First-principles data

[HSE06@PBE] cubic ReSTe (F-43m): computed band gap = 0.57 eV
[SevenNet-l3i5 (machine-learned potential)] Nb2TaCN2 (I4mm) (remark: without LO-TO splitting): top optical phonon = 570 cm-1
[SevenNet-l3i5 (machine-learned potential)] trigonal MoReP2 (P-3m1): energy of formation = -0.42 eV/atom
[LDA (VWN)] tetragonal NbRe3 (P4/mmm): computed band gap = 0.00 eV
[MACE-MPA-0 (machine-learned potential)] monoclinic TiSn3S4Te4 (C2/m): shear modulus (Hill average) = 11.82 GPa, Young's modulus (Hill average) = 30.85 GPa, Poisson's ratio (Hill average) = 0.305, longitudinal speed of sound in a polycrystal = 2.884 km/s, transverse speed of sound in a polycrystal = 1.527 km/s, elastic Debye temperature = 166.4 K
[r2SCAN] trigonal Ti2MoCN2 (P-3m1): computed band gap = 0.00 eV
[MACE-MPA-0 (machine-learned potential)] WMo (Cmme), +2% biaxial strain in the (010) plane, other dimensions held (remark: without LO-TO splitting): top optical phonon = 196 cm-1
[rigid-ion Morse (force field)] cubic SrZrO3 (Pm-3m), at 3 GPa (remark: without LO-TO splitting): top optical phonon = 905 cm-1
[PBE] orthorhombic WGe2SiO8 (Cmm2): density of states within about 0.4 eV of the Fermi level = 0.235 states/eV per atom
[PBE] Ag5CuBi2 (Pmm2) (remark: doubtful: it includes the strain energy of another functional's geometry): energy of formation = 0.11 eV/atom
[MACE-MPA-0+D3(BJ) (machine-learned potential)] orthorhombic In2Al2PBi3 (Pmm2): bulk modulus = 49 GPa
[MACE-MPA-0 (machine-learned potential)] ZrVC2 (R-3m): energy of formation = -0.58 eV/atom
[PBE] orthorhombic ordered NiGe0.5Si0.5 (Pmn2_1): density of states within about 0.2 eV of the Fermi level = 0.278 states/eV per atom
[r2SCAN] andalusite (Al2SiO5): volume = 10.7 Å³/atom; vs experiment: volume 10.70 Å³/atom (298 K, diffraction)
[r2SCAN] tetragonal BaCuPbO4 (I4mm), on the lattice of SrCuPbO4: computed band gap = 0.00 eV
[LAK] Ga3Al3N5As (Cm), +2% biaxial strain in the (010) plane, other dimensions held: density of states within about 0.4 eV of the Fermi level = 0.045 states/eV per atom
[LDA] tetragonal Mo5Si3 (I4/mcm): energy of formation = -0.45 eV/atom; vs experiment: formation enthalpy -74 kcal/mol, or -0.401 eV/atom (298 K)
[PET-OMAD-S (machine-learned potential)] orthorhombic ZrTaTi2Si4 (Pmmm), -2.4% biaxial strain in the (100) plane: energy relative to the unstrained cell = 8.986 meV/atom, mean in-plane stress, positive in tension = -3.856 GPa
[PBEsol+D3(BJ)] Al2NP (P3m1), +2% biaxial strain in the (0001) plane (remark: without LO-TO splitting): top optical phonon = 648 cm-1
[PBEsol] monoclinic La2Mn3Ir3Ge4 (P2/m), +1.5% biaxial strain in the (001) plane: lattice constant a = 5.546 Å, lattice constant b = 7.789 Å, lattice constant c = 5.458 Å, density = 10.58 g/cm³, mean distance to the nearest neighbour = 2.611 Å, shortest distance from Ge to its first shell of neighbours = 2.485 Å
[MS2] trigonal Sn3Si5C4Ge4 (P3m1), at 10 GPa: density of states within about 0.4 eV of the Fermi level = 0.154 states/eV per atom
[PBE] KAuO2 (Cmcm), +1% uniaxial strain along [001]: computed smallest direct gap = 1.766 eV
[AM05] orthorhombic LaMnCu (Imma) (remark: not the ground state): computed band gap = 0.00 eV
[PBEsol] rhombohedral YHfC2 (R-3m) (remark: without LO-TO splitting): top optical phonon = 596 cm-1